Formula	Space group	Case	Method	Result	lab value
Pb2NbRuO6	P4/mmm	-2.25% biaxial strain in the (001) plane	MACE-MPA-0 (machine-learned potential)	strain-induced change in total energy 11.88 meV/atom; mean in-plane stress (negative in compression) -6.542 GPa	-
PbAgCa2	Amm2, No. 38	-	DFT-PBEsol	volume 27.5 Å^3/atom	-
CuGaO2	P3m1	at 6 GPa	SevenNet-l3i5 (machine-learned potential)	volume 11.8 Å^3/atom	CuGaO2 (R-3m) at ambient pressure: volume = 11.32 Å³/atom (diffraction)
w-aluminum nitride	-	uniaxially strained by +2% along [0001]	DFT-PBEsol	calculated minimum vertical band gap 4.081 eV	unstrained AlN (P63mc): band gap = 6.02 eV (298 K, direct)